First-principles data

## Zr₄GaSi, (101) thin film, about 8 Å thick (on the ordered crystal's own axes), with Sn for the outermost Ga
optPBE-vdW results
DOS within ~0.2 eV of EF: 0.888 states/eV per atom

## FeRh₄AuGa₂ (space group P4/mmm), neutral point defect Fe_Ga (next to 4 Fe and 8 Rh), 32-atom cell, from the pure elements
HSE results
remark: doubtful: it includes the strain energy of another functional's geometry
defect formation energy: 0.93 eV

## HgTeSe2 (space group C2/m), sheet, 2 layers
HSE06+D3 results
ionization potential: 5.32 eV

## YIrGe (space group Pnma)
HISS results
DOS within ~0.4 eV of EF: 0.207 states/eV per atom

## KPrO₂(11-20) surface (space group R-3m), 3.6 Å film
r²SCAN results
E_surf: 0.64 J m⁻²

## InGa₃P₃Sb(11-20) surface (space group P3m1), 8.1 Å film
mBEEF results
ionization potential: 5.38 eV

## BaCaGe(1 0 0) surface (space group Pnma), 8.5 Å film
HSE results
workfunction: 3.56 eV

## Fr₈Hg₂AsP₃ (space group Pm)
r²SCAN results
remark: doubtful
directionally averaged hole effective mass (harmonic mean): 1.010 m₀

## In2GaPAs2 (space group Pm), neutral In-on-Ga antisite (next to 3 As and 1 P), 24-atom cell
r2SCAN0 results
calculated widest band gap in the vicinity of the Fermi level: 1.622 eV
calculated ε(lowest unoccupied) − ε(highest occupied): 1.622 eV

## YScPt(10-10) surface (space group P-62m), 18.3 Å film
r2SCAN+SOC results
DOS within ~0.2 eV of EF: 0.973 states/eV per atom

## TbNiSb₂(1 0 0) surface (space group P4/nmm), 4.3 Å film
GGA-PBEsol results
net magnetization: 1.47 μB per atom

## TiRuCoGe (space group F-43m), neutral Ge-on-Co antisite, 32-atom cell
r²SCAN results
DOS within ~0.4 eV of EF: 0.405 states/eV per atom
degree of spin polarisation around EF: 71.90 %
total magnetization of the cell: 8.976 μ_B
largest local magnetic moment (spin contribution): 1.274 μ_B

## CoAu₅Sn₂ (space group Pm)
GGA-PBEsol results
atomic volume: 18.4 Å3/atom

## TiCoPtAl (space group I-4m2), point defect Ta_Ti, 1 in 8
r²SCAN results
unit-cell edge length a: 3.936 Å
length of lattice vector c: 7.054 Å
⟨dNN⟩ (dopant site, 12-fold coordination): 2.702 Å
per-atom volume change ΔV/V0: 0.728 %

## stishovite (SiO₂) (space group P4₂/mnm)
GGA-PBEsol results
calculated direct band gap: 5.372 eV
measured: optical gap = 8.75 eV (single crystal, 290 K, optical absorption threshold)

## Ag₅F₄Br(1 0 0) surface (space group I4/m), 7.8 Å film
r²SCAN results
remark: doubtful: the cells may differ in a second way, such as a distortion that only some of them made, so their differences needn't come from the stated change
calculated band gap: 0.89 eV

## In6GaAlN8 (space group Cm), neutral In vacancy (site 4 of 6), 32-atom cell, from the pure elements
MACE-MPA-0 (machine-learned potential) results
defect formation energy: 4.91 eV

## Sn6SiO8 (space group F-43m), Re substituting for Sn, 8.33% Re
TASK results
total magnetization of the cell: 1 μ_B
largest local magnetic moment (spin contribution): 1.011 μ_B

## Sc2MnS4 (space group Fd-3m), neutral Li interstitial, 28-atom cell
r2SCAN+rVV10 results
remark: not the ground state; doubtful: the moment doesn't fit the electron count, so bands are partly filled on this k-mesh
total magnetization of the cell: 19.12 μ_B
largest local magnetic moment (spin contribution): 4.310 μ_B

## C54 RuAl₂, point defect Pt_Al, 1 in 16
HSE results
remark: doubtful: it includes the strain energy of another functional's geometry
substitution energy E_sub: 1.82 eV

## Sr₂OTe(1 1 0) surface (space group Cmcm), 12.2 Å film
r²SCAN results
electron affinity: 2.31 eV

## Rh₄Pt₅(1 1 0) surface (space group I4/mmm), 11.6 Å film
HSE results
calculated band gap: 0.00 eV

## NbWGe4 (space group C2/m)
WC results
remark: doubtful: it includes the strain energy of another functional's geometry
formation energy per atom: -0.16 eV per atom

## Ru2PtNiAl4 (space group P4mm), (110) surface, 10.6 Å film
DFT-LDA results
workfunction: 5.07 eV